Compound; Symmetry; System; Functional; Theoretical band gap [eV]; expt.
Y2O3; R-3c, #167; -; DFT-PBE; 4.55; Y2O3 (Ia-3): band gap = 5.6 eV (approximate value)
NaGaSe2; -; nanosheet; DFT-PBEsol; 0.00; -
SnSSe; P3m1, #156; P3m1 atomic arrangement with 10% mixed pairs; rev-vdW-DF2; 0.45; SnSSe (alloy, P-3m1): band gap = 1.59 eV (nanostructure, diffuse reflectance)
HfSiO4; I-4m2, #119; same cell size and shape as HfTiO4; GW (G₀W₀@PBE); 5.07; unstrained HfSiO4 (amorphous): band gap = 6.0 eV
antifluorite Mg2C; -; -; B3LYP; 2.09; -
Pb2ZrGeO6; Amm2, #38; (100) biaxial strain, ε∥ = -3.6%, ε⊥ = 0; DFT-PBE; 2.44; -
Cd2HgSeTe2; I-4m2, #119; -; DFT-PBEsol; 0.00; -
La2O3; P6/mmm, #191; relaxed from P321; GW (G₀W₀@PBE); 2.57; La2O3 (P-3m1): band gap = 5.4 eV (single crystal, optical absorption edge)